Computed values

S1 Y2 (P4/nmm) / DFT-r2SCAN / incompressibility: 69 GPa
TlCuHfS3 (Cmcm) / HSE06 with spin-orbit coupling / HSE06 direct–fundamental gap difference including SOC: 0.02 eV / SOC-induced band gap narrowing (HSE06): 0.01 eV
B1 Co1 (Pnma), neutral B vacancy (V<sub>B</sub>) / DFT-r2SCAN / formation energy of a vacancy of the most electronegative species: 1.65 eV / net moment change per monovacancy (ΔM<sub>vac</sub>): 0.06 μ_B
tetragonal spinel LiZnNbO<sub>4</sub> / r2SCAN+rVV10 / ΔE<sub>f</sub>: -2.50 eV atom⁻¹
Bi3 La1 Te6 (R3m) / r2SCAN+rVV10 / calculated band gap E<sub>g</sub>: 0.80 eV
Ca7 Nb1 O32 Sn16 (Cm) / r2SCANh / D<sub>calc</sub>: 5.46 g/cm3 / energy relative to competing phases: 168 meV atom⁻¹
MgIrGa (Pnma) / DFT-r2SCAN / D<sub>calc</sub>: 9.68 g/cm3 / energy relative to competing phases: 25 meV atom⁻¹ / E<sub>coh</sub> per atom: 4.39 eV atom⁻¹ / electronic density of states at the Fermi level N(E<sub>F</sub>): 0.37 per eV per atom
orthorhombic CaTiO<sub>3</sub> / DFT-r2SCAN / area-averaged γ of the equilibrium crystal shape (ECS): 1.178 J/m^2 / relative area of the most exposed facet family in the Wulff construction: 46 % / ECS flatness: 1 / elongation of the Wulff shape: 1 / ECS sphericity: 0.94 / ΔE<sub>f</sub> (5 nm particle): -3.342 eV atom⁻¹
B1 Hf4 N3 (Cmcm), rich: N / DFT-r2SCAN / surface energy of the most stable facet and termination in the N-rich limit: 1.44 J/m^2 / work function Φ for the most stable facet and termination at the N-rich limit: 1.81 eV
La1 Pt5 (11-21) surface (P6/mmm) / DFT-r2SCAN / work function Φ: 4.61 eV
Mo6 Nb3 W1 (011) surface (P2<sub>1</sub>/m) / DFT-r2SCAN / work function Φ: 3.81 eV
BaCaAlF7 (P2/c) / r2SCAN+U, scaled to measurement / Mn²⁺ luminescence energy from r2SCAN+U: 2.30 eV
N2 Ti3 (103) surface (Immm) / r2SCAN+rVV10 / surface energy per unit area: 2.05 J/m^2
cubic ZrV<sub>2</sub>O<sub>7</sub> (Pa-3) / DFT-HSE06 / calculated band gap E<sub>g</sub>: 4.14 eV; vs measured: optical gap = 2.05 eV (ceramic, 298 K, UV-vis absorption)
Al3 Ni1 Ru2 (Cmmm) / DFT-r2SCAN / incompressibility: 205 GPa
Li8TaNb7O24 (R3), Bi on Nb's site / r2SCAN, against HSE06's band edges / donor energy level below the bottom of the conduction band: 4.25 eV / acceptor energy level E<sub>A</sub> measured from the top of the valence band: 2.82 eV / depth of the deepest CTL from the closest band edge: 2.21 eV / defect-related photoluminescence (PL) peak energy: 1.93 eV / classical barrier for nonradiative carrier capture: 1.24 eV
Al2 O5 Sr2 (Ima2) / r2SCAN+rVV10 / net magnetization: 0.00 Bohr magnetons per atom
Cu1 Ga1 Mg2 S4 (I-42m) / r2SCAN+rVV10 / volume per atom: 20.4 Å3/atom
SrZrO3 (Pnma) / DFT-r2SCAN / calculated direct band gap: 4.30 eV
Al1 Au1 Cd2 Se4 (I-42m) / r2SCAN+rVV10 / volume per atom: 26.1 Å3/atom
Cd3 S1 Se2 (Cc), Ni interstitial (Ni<sub>i</sub>) / r2SCAN+rVV10 / binding energy for single-Ni insertion: -1.86 eV / V(host + one Ni atom) − V(host): 12.4 Å3 / change in total magnetic moment of the cell on adding one Ni atom: 0.00 μ_B
As1 Ge1 K1 (P6<sub>3</sub>mc) / DFT-r2SCAN / volume per atom: 27.2 Å3/atom
N4 Ti6 Zn1 (Cmcm), neutral N vacancy (V<sub>N</sub>), under nitrogen-rich conditions / DFT-r2SCAN / defect formation energy: 3.77 eV
Mn8 O48 Te8 V1 Y7 (P-1) / r2SCAN+U (remark: the magnetic order is undecided) / net magnetization: 0.03 Bohr magnetons per atom
CaGeO<sub>3</sub> wollastonite / DFT-r2SCAN / D<sub>calc</sub>: 3.69 g/cm3 / energy relative to competing phases: 12 meV atom⁻¹ / E<sub>coh</sub> per atom: 5.42 eV atom⁻¹; vs measured: density = 3.75 g/cm³ (wollastonite type)
CrB-type NbB (Cmcm) / DFT-r2SCAN / elongation of the Wulff shape: 1.02 / ECS flatness: 1.057 / relative area of the most exposed facet family in the Wulff construction: 39 % / area-averaged γ of the equilibrium crystal shape (ECS): 3.31 J/m^2 / ΔE<sub>f</sub> (5 nm particle): -0.552 eV atom⁻¹ / ECS sphericity: 0.95
Hg1 Se3 Sr2 (Cc) / DD-r2SCANH with spin-orbit coupling / calculated band gap E<sub>g</sub>: 1.97 eV
Sb2 Sr1 (C2/m) / r2SCAN+rVV10 / D<sub>calc</sub>: 5.42 g/cm3 / energy relative to competing phases: 109 meV atom⁻¹ / E<sub>coh</sub> per atom: 3.22 eV atom⁻¹ / electronic density of states at the Fermi level N(E<sub>F</sub>): 0.33 per eV per atom
Mn2NbS6 (R-3) / r2SCAN+rVV10 / shear modulus: 26 GPa / Young's modulus: 63 GPa
Rb2Sb4S7 (P21/c), neutral S vacancy, S-rich / DFT-r2SCAN / defect formation energy: 1.24 eV
CrB-type HfAl (Cmcm), temperature: 300 / Boltzmann equation in r2SCAN (remark: without scattering by electrons; metallic, and in good metals electrons carry most of the heat; the lattice part leaves out scattering by electrons, so may be too high) / mean κ<sub>lat</sub> at T = 300 K obtained by solving the phonon Boltzmann equation with r2SCAN force constants: 18.76 W m⁻¹ K⁻¹ / r2SCAN BTE phonon thermal conductivity κ<sub>ph</sub> in the direction of poorest heat conduction at 300 K: 11.38 W m⁻¹ K⁻¹ / κ<sub>L</sub>,max/κ<sub>L</sub>,min at 300 K (r2SCAN, BTE): 2.41
C-type Sc<sub>2</sub>O<sub>3</sub> / r2SCAN+rVV10 / incompressibility: 186 GPa; vs measured: bulk modulus = 188 GPa (isothermal)